Simulation summary

orthorhombic V₂O₃F in Amm2 by HSE06 => largest sphere-integrated V moment magnitude 1.49 Bohr magnetons
tetragonal Cs₂CrCl₅ in P4/mmm by HSE06 => largest sphere-integrated Cr moment magnitude 2.76 Bohr magnetons
Sr2CuF8 in C2/m by HSE06 => largest sphere-integrated F moment magnitude 0.48 Bohr magnetons, largest sphere-integrated Cu moment magnitude 0.16 Bohr magnetons
C32H28Br2CuN4 in P-1 by HSE06 => largest sphere-integrated Cu moment magnitude 0.61 Bohr magnetons
cubic Cs₆VCl₈ in Fm3̄m by HSE06 => largest sphere-integrated V moment magnitude 2.57 Bohr magnetons
tetragonal MnCrAsO₆ in P4₂nm by HSE06 => largest sphere-integrated Mn moment magnitude 2.55 Bohr magnetons, largest sphere-integrated Cr moment magnitude 2.38 Bohr magnetons
CuFeRhO4 in C2221 by HSE06 => largest sphere-integrated Fe moment magnitude 4.03 Bohr magnetons, largest sphere-integrated Cu moment magnitude 0.73 Bohr magnetons, largest sphere-integrated O moment magnitude 0.15 Bohr magnetons
TlMgFeCl5 in C2/c by HSE06 => largest sphere-integrated Fe moment magnitude 3.51 Bohr magnetons
tetragonal CeNiPN in P4/nmm by HSE06 => largest sphere-integrated Ce moment magnitude 0.90 Bohr magnetons
orthorhombic RaCoO₂Cl in Cmcm by HSE06 => largest sphere-integrated Co moment magnitude 1.72 Bohr magnetons
monoclinic PbCo₂(HPO₄)(PO₄)(OH)·H₂O in P2₁/m by HSE06 => largest sphere-integrated Co moment magnitude 2.64 Bohr magnetons
tetragonal KBr₂Cl₄ in I4̄2d by HSE06 => largest sphere-integrated Br moment magnitude 0.16 Bohr magnetons, largest sphere-integrated Cl moment magnitude 0.10 Bohr magnetons
triclinic TlPbTiBr₆ in P1 by HSE06 => largest sphere-integrated Ti moment magnitude 0.86 Bohr magnetons
monoclinic Ag₃CrCl₂F₆ in C2/m by HSE06 => largest sphere-integrated Cr moment magnitude 1.82 Bohr magnetons, largest sphere-integrated Ag moment magnitude 0.29 Bohr magnetons, largest sphere-integrated Cl moment magnitude 0.15 Bohr magnetons
paramelaconite (Cu₄O₃) by HSE06 => largest sphere-integrated Cu moment magnitude 0.70 Bohr magnetons, largest sphere-integrated O moment magnitude 0.14 Bohr magnetons [measured: ordered moment 0.46 μB (for Cu, on Cu²⁺, the only magnetic site, by neutron diffraction, on a natural single crystal)]
monoclinic CaCrO₃ in C2/c by HSE06 => largest sphere-integrated Cr moment magnitude 1.64 Bohr magnetons [measured: CaCrO3 (orthorhombic perovskite, Pnma): ordered moment 1.09 μB (for Cr)]